Computed values

[DFT-PBEsol] OsO2 (Pa-3) (remark: without LO-TO splitting): top zone-centre optical mode = 643 1/cm; vs measured: OsO2 (P42/mnm): highest zone-centre phonon 725 cm⁻¹ (single crystal, 295 K, Raman)
[DFT (r2SCAN)] Mn3MoRu2 (P4/mmm) (remark: doubtful; without LO-TO splitting): top zone-centre optical mode = 265 1/cm
[GFN1-xTB (tight binding)] SnGe6C (P3m1), +2.25% uniaxial strain along [0001] (remark: without LO-TO splitting): top zone-centre optical mode = 484 1/cm
[DFT-PBEsol] Mn2OsSi (Pmmm) (remark: doubtful; without LO-TO splitting): top zone-centre optical mode = 373 1/cm